AlGa<sub>7</sub>S<sub>3</sub>Se<sub>5</sub> [P3m1], neutral antisite S on the Se sublattice (site 5 of 5), 48 atoms per supercell by r2SCAN+D3(BJ) -> calculated largest E<sub>g</sub> near the Fermi energy 1.573 eV, calculated energy gap between occupied and unoccupied states 1.573 eV
chalcopyrite cadmium germanium arsenide by optB88-vdW (remark: doubtful: the k-points may have missed a band edge, or a crossing of bands) -> calculated largest E<sub>g</sub> near the Fermi energy 0.233 eV, calculated energy gap between occupied and unoccupied states 0.233 eV; vs measured: band gap 0.57 eV
GeSi [Imm2] by HSE06@PBE -> calculated largest E<sub>g</sub> near the Fermi energy 1.006 eV, calculated energy gap between occupied and unoccupied states 1.006 eV; vs measured: Si0.5Ge0.5 (alloy, amorphous): optical gap 1.45 eV (film, hydrogenated a-Si,Ge:H, about 50 at.% Ge, glow discharge, Tauc plot)
tetragonal CaN$_{2}$Sn [I$\bar{4}$2d, tetragonal] by HSE03 -> calculated largest E<sub>g</sub> near the Fermi energy 2.130 eV, calculated energy gap between occupied and unoccupied states 2.130 eV; vs measured: CaN2Sn (R-3m): band gap 2.3 eV (UV-vis diffuse reflectance)
Cd<sub>3</sub>S<sub>2</sub>Te [Fdd2], S-site Se (site 3 of 3), 1 of 8 replaced by DFT-HSE06 -> calculated largest E<sub>g</sub> near the Fermi energy 1.623 eV, calculated energy gap between occupied and unoccupied states 1.623 eV
strontium aluminum niobate [Fm-3m], Al-site Ru, 1 of 4 replaced by DD-RSH-CAM (remark: doubtful) -> calculated largest E<sub>g</sub> near the Fermi energy 2.983 eV
Hg<sub>2</sub>Zn<sub>3</sub>Se<sub>5</sub> (mercury zinc selenide) [Cm], neutral Se self-interstitial, 30 atoms per supercell by DFT-r2SCAN -> calculated largest E<sub>g</sub> near the Fermi energy 0.385 eV, calculated energy gap between occupied and unoccupied states 0.385 eV
gallium arsenide by DFT-PBEsol -> calculated largest E<sub>g</sub> near the Fermi energy 0.423 eV, calculated energy gap between occupied and unoccupied states 0.423 eV; vs measured: band gap 1.42 eV (300 K, bulk)
NbMo2Se6, sheet by HSE06+SOC -> calculated largest E<sub>g</sub> near the Fermi energy 0.775 eV, calculated energy gap between occupied and unoccupied states 0.514 eV, largest single-site spin moment (m<sub>max</sub>) 0.492 Bohr magnetons, largest magnitude of the atomic orbital moment μ<sub>L</sub> 0.016 Bohr magnetons
barium iron niobate [Fm-3m], O-site N, 1 of 24 replaced by DFT-r2SCAN (remark: not the ground state) -> calculated largest E<sub>g</sub> near the Fermi energy 0.241 eV, calculated energy gap between occupied and unoccupied states 0.241 eV
hexagonal lutetium trihydride, neutral H vacancy (next to 6 H and 3 Lu), 24 atoms per supercell by DFT-HSE06 (remark: doubtful: the moment doesn't fit the electron count, so bands are partly filled on this k-mesh) -> calculated largest E<sub>g</sub> near the Fermi energy 0.278 eV, calculated energy gap between occupied and unoccupied states 0.000 eV, total magnetic moment per cell 0.750 Bohr magnetons, largest single-site spin moment (m<sub>max</sub>) 0.043 Bohr magnetons
Ca<sub>2</sub>LiNSe [P4/mmm], N-site C, 1 of 8 replaced by r2SCAN+rVV10 -> calculated largest E<sub>g</sub> near the Fermi energy 0.448 eV, calculated energy gap between occupied and unoccupied states 0.000 eV